{"formula": "CHf2N4", "sg": "P-3m1", "xc": "MACE-MPA-0 (machine-learned potential)", "mean atomic volume [Å3/atom]": 12.2}
{"formula": "Br5Cs2ITh", "sg": "I4mm", "case": "-1.6% axial strain in the [100] direction", "xc": "GGA-PBEsol", "mean atomic volume [Å3/atom]": 39.7}
{"formula": "CdHfO4Zn", "sg": "Amm2", "xc": "MACE-MPA-0 (machine-learned potential)", "mean atomic volume [Å3/atom]": 13.3}
{"formula": "ordered CuIn0.5Ga0.5SeTe", "sg": "C2", "case": "(001)-plane biaxial strain: +3%", "xc": "HSE", "mean atomic volume [Å3/atom]": 27.3}
{"formula": "rock-salt CaO", "sg": "Fm-3m", "xc": "rev-vdW-DF2", "mean atomic volume [Å3/atom]": 14.0, "experiment": "volume 13.94 Å³/atom (298 K, diffraction)"}
{"formula": "XA-type CoFe2Si", "case": "(001)-plane biaxial strain: +1.5%", "xc": "DFT-LDA", "mean atomic volume [Å3/atom]": 10.4}
{"formula": "As3STi2", "sg": "P4mm", "xc": "rev-vdW-DF2", "mean atomic volume [Å3/atom]": 17.0}
{"formula": "MnNb2Zr", "sg": "Immm", "xc": "TM", "mean atomic volume [Å3/atom]": 17.0}
{"formula": "CaP4", "sg": "P21/c", "xc": "r²SCAN", "mean atomic volume [Å3/atom]": 23.1}
{"formula": "Ti2IrSi2", "sg": "P4/mbm", "xc": "GGA-PBEsol", "mean atomic volume [Å3/atom]": 14.4}
{"formula": "PPt3Y", "sg": "P4mm", "xc": "GGA-PBEsol", "mean atomic volume [Å3/atom]": 17.0}
{"formula": "LuMg2NbO6", "sg": "R3", "xc": "GGA-PBEsol", "mean atomic volume [Å3/atom]": 11.4}